Calculated properties

HSEsol predicts that the CdHgSSe(112̄0) surface (R3m, no. 160) (4.2 Å thick layer) has a computed band gap of 2.39 eV.

PBE+D3(BJ) gives bismuth bromide (C2/m, no. 12) a computed band gap of 2.69 eV.

GW (G0W0 from PBE) gives zinc blende aluminum arsenide a computed band gap of 1.94 eV. Measurements on it find a band gap of 2.16 eV.

rSCAN gives M'-type lutetium tantalate a computed band gap of 4.56 eV.

LDA predicts that SnCSi₄ (P2/c, no. 13) has a computed band gap of 0.00 eV.

optB86b-vdW gives the L11 NiCu(101̄0) surface (R3̄m, no. 166) (5.8 Å thick layer) a computed band gap of 0.00 eV.

PBE+U predicts that ordered ZnS₀.₅Se₀.₅ (Cm, no. 8) has a computed band gap of 2.11 eV.

HSEsol gives the bismuth antimonide(112̄0) surface (R3m, no. 160) (11.1 Å thick layer) (remark: doubtful: the step to a band edge, which was taken from another method's bands, may not hold here) a computed band gap of 0.22 eV.